First-principles data

Calculations on BC2As (space group Pmm2) ((100) plane strained biaxially by +1%) with LDA yield a volume of 9 Å³ per atom.

With SevenNet-l3i5+D3(BJ) (machine-learned potential), we obtain for LiAg7O4 (space group C2/m) ((100) plane strained biaxially by -1.5%) (remark: doubtful: it relaxed to a cell whose proportions differ from the given one's by over 8%) an energy relative to the unstrained cell of 0.387 meV/atom and a mean in-plane stress, positive in tension of -0.209 GPa.

Calculations on Ni3Hg2Ga (space group P4/mmm) (under uniaxial strain of -0.75% in the [110] direction) with PET-OMat-S (machine-learned potential) yield an energy relative to the unstrained cell of 0.265 meV/atom and a uniaxial stress, positive in tension of -0.773 GPa.

Calculations on Zr4WSi5 (space group R-3m) with GGA-PBEsol yield a volume of 18 Å³ per atom.

Calculations on BaPd2SbBi (space group Pmm2) with SevenNet-0 (machine-learned potential) yield a volume of 26 Å³ per atom.

With AM05, we obtain for SnGe2C (space group R3m) a density of states within about 0.2 eV of the Fermi level of 0.076 states/eV per atom.

With LAK, we obtain for tantalum(V) oxide (space group Pmmn) a theoretical band gap of 3.0 eV. When Ta2O5 (phase not stated) is measured, the band gap is 4.0 eV (n-type).

Calculations on Zn4S2SeTe (space group P3m1) with HSE06 yield a theoretical smallest direct gap of 1.304 eV.

Calculations on Ga6P3As2Sb (space group P1) with GGA-PBEsol (remark: doubtful: it relaxed to a cell whose proportions differ from the given one's by over 8%) yield a volume of 22 Å³ per atom.

With r²SCAN, we obtain for Ba2ZrSnO6 (space group P4/mmm) a mean electron mass of 0.32 electron masses.

With GGA-PBEsol, we obtain for LaYO3 (space group P3m1) a lattice constant a of 3.779 Å, a lattice constant c of 5.913 Å, a density of 6.263 g/cm³, a mean distance to the nearest neighbour of 2.305 Å, a shortest distance from La to its first shell of neighbours of 2.326 Å and a longest distance from La to its first shell of neighbours of 2.582 Å.

Calculations on Ru4Pt (space group P-3m1) (-2% biaxial strain in the (0001) plane) with r²SCAN yield a lattice constant a of 2.662 Å, a lattice constant c of 22.13 Å, a density of 14.66 g/cm³, a mean distance to the nearest neighbour of 2.628 Å, a shortest distance from Pt to its first shell of neighbours of 2.662 Å and a longest distance from Pt to its first shell of neighbours of 2.943 Å.

Calculations on MgCd3O4 (space group Cm) (at 5 GPa) with revPBE yield a theoretical smallest direct gap of 0.463 eV.

With LDA, we obtain for Si2CGe (space group P-4m2) (under biaxial strain of +2% in the (001) plane, other dimensions fixed) a density of states within about 0.2 eV of the Fermi level of 0.170 states/eV per atom, an energy relative to the unstrained cell of 9.725 meV/atom and a mean in-plane stress, positive in tension of 5.040 GPa.

Calculations on Sn3PtS8 (space group R-3m) ((0001) plane strained biaxially by +0.8%) with GGA-PBEsol yield a strain normal to the (0001) plane of -0.318 %.

With PBE+D3(BJ), we obtain for MoSSe (space group P-6m2) (remark: without LO-TO splitting) a top optical phonon of 455 cm⁻¹. In experiments on MoSSe (Janus 2H-type monolayer, P3m1), the highest zone-centre phonon is 444 cm⁻¹ (monolayer, 10 K, Raman).